Simulation summary

Task: estimate the PET-MAD-S 1.6 (machine-learned potential) result for trigonal Al1 As2 Ga5 N4 [P3m1] (shear strain of +1.5% between the [0001] and [1-100] directions).
Answer: E_strained − E_unstrained 0.561 meV atom⁻¹ and shear stress 0.836 GPa

Task: estimate the r2SCAN+rVV10 result for Ti3Co3SiGe2 [P-6].
Answer: magnetic moment 0.18 Bohr magnetons per atom

Task: estimate the PBEsol result for WC-type TaN.
Answer: total DOS at the Fermi energy 0.034 states/eV per atom

Q: What does r²SCAN give for hexagonal Ca1 Ge1 Hg1 Sb2 [P-6m2] (-1.6% isotropic strain within the (0001) plane)?
A: The electronic DOS in a window of about ±0.2 eV centered on the Fermi energy is 0.450 states/eV per atom, the E_strained − E_unstrained is -3.083 meV atom⁻¹ and the mean in-plane normal stress in the tension-positive convention is 0.194 GPa.

Task: estimate the LAK result for alpha-Sn [Fd-3m] (+0.5% isotropic strain within the (001) plane).
Answer: electronic DOS in a window of about ±0.2 eV centered on the Fermi energy 0.038 states/eV per atom, E_strained − E_unstrained 0.388 meV atom⁻¹ and mean in-plane normal stress in the tension-positive convention 0.306 GPa

Q: What does MEAM (force field) give for L10 PtFe [P4/mmm] (-3% biaxial strain in the (110) plane) (remark: not the ground state)?
A: The E_strained − E_unstrained is 16.66 meV atom⁻¹ and the mean in-plane normal stress in the tension-positive convention is -7.273 GPa.

Task: estimate the CHGNet 0.3.0 (machine-learned potential) result for orthorhombic ordered Hf0.5Ti0.5Si [Pmc2_1] (-0.75% isotropic strain within the (001) plane).
Answer: E_strained − E_unstrained 0.610 meV atom⁻¹ and mean in-plane normal stress in the tension-positive convention -0.900 GPa

Task: estimate the WC result for B2 TiZn [Pm-3m] (+1.6% biaxial strain in the (001) plane).
Answer: theoretical energy gap 0.00 eV

Task: estimate the PBEsol result for CsCl-type ZrPd.
Answer: D_calc 9.056 g/cc, ⟨d_NN⟩ 2.866 Å, a-axis length 3.309 Å and average Zr-site bond length (8 nearest neighbors) 2.866 Å

Task: estimate the PBEsol result for orthorhombic O4 Si1 Ti1 [Cmmm] (remark: doubtful).
Answer: static dielectric constant 103.2
In the lab, Ti0.5Si0.5O2 (alloy) shows a static permittivity of 23 (sol-gel film calcined at 600 C, 0.5 kHz to 13 MHz, approximate).

Q: What does PBE+D3(BJ) give for trigonal S2 Se2 Sn1 V1 [P-3m1]?
A: The V/N is 20.9 Å^3/atom.

Task: estimate the PBEsol result for Ga2CO [R-3m].
Answer: V/N 10.2 Å^3/atom

Q: What does GW (G0W0@PBEsol) give for tetragonal ordered MgS0.5Se0.5 [P-4m2] (+3.6% isotropic strain within the (001) plane)?
A: The theoretical direct band gap is 4.044 eV.

Task: estimate the PBEsol result for monoclinic Al6 Ga1 N8 Sc1 [C2/m] (-0.75% isotropic strain within the (100) plane).
Answer: distance from gallium to the furthest atom in its first coordination sphere 2.143 Å and out-of-plane strain ε_⊥ for the (100) orientation 0.595 %

Q: What does PBEsol give for γ-SnF2 [P4_12_12] (+2% isotropic strain within the (001) plane)?
A: The E_strained − E_unstrained is 0.707 meV atom⁻¹ and the mean in-plane normal stress in the tension-positive convention is 0.750 GPa.

Task: estimate the PET-OMAD-S (machine-learned potential) result for Pt2Si [I4/mmm] (-0.5% biaxial strain in the (001) plane) (remark: doubtful).
Answer: E_strained − E_unstrained 0.250 meV atom⁻¹ and mean in-plane normal stress in the tension-positive convention -0.450 GPa

Task: estimate the PBEsol result for MgGe2ZnO4 [P3m1].
Answer: conduction-band effective mass 0.53 m₀

Task: estimate the PBEsol result for cubic Cu2 O1 [Pn-3m] (under uniaxial strain of -1.5% in the [111] direction).
Answer: V/N 12.8 Å^3/atom
As measured, unstrained Cu2 O1 (Pn-3m) has a volume of 12.96 Å³/atom (diffraction).

Task: estimate the PBE+D3(BJ) result for monoclinic Bi1 Sb3 Se4 Te2 [Pm] (+1.5% isotropic strain within the (001) plane).
Answer: E_strained − E_unstrained 2.863 meV atom⁻¹ and mean in-plane normal stress in the tension-positive convention 1.119 GPa

Task: estimate the MEAM (force field) result for tetragonal Fe1 Mn1 Ni6 [P4/mmm] (+1% isotropic strain within the (100) plane).
Answer: E_strained − E_unstrained 1.654 meV atom⁻¹ and mean in-plane normal stress in the tension-positive convention 2.321 GPa

Task: estimate the PBEsol result for tetragonal CaTiO3 [I4/mcm] (remark: doubtful: it includes the strain energy of another functional's geometry).
Answer: energy relative to the Cmcm phase 6.30 meV atom⁻¹

Task: estimate the r²SCAN result for cubic Al1 Ir2 Mg1 [Fm-3m] (fixed MgIr2Si cell).
Answer: theoretical energy gap 0.00 eV

Task: estimate the PET-OMat-S (machine-learned potential) result for cubic Bi1 Fe1 K1 La1 O6 [F-43m].
Answer: V/N 13.7 Å^3/atom

Task: estimate the LDA result for hexagonal Ag1 Al2 Ti1 [P-6m2].
Answer: electronic DOS in a window of about ±0.2 eV centered on the Fermi energy 0.463 states/eV per atom and average v_F 3.858 10⁵ m/s